Computed values

hexagonal Fe-Co-Rh-Ir compound Fe2Co2RhIr3 in P-6m2 by r2SCAN => volume 13 Å³ per atom
hexagonal Er-Rh-Sn compound ErRhSn in P-62m by r2SCAN => volume 20 Å³ per atom [expt.: volume = 20.32 Å³/atom (diffraction)]
monoclinic NaPbBiTe3 (sodium lead bismuth telluride) in Cm by r2SCAN+rVV10 => volume 33 Å³ per atom
LiTi2V2O6 in C2/m by HSE06 => volume 10 Å³ per atom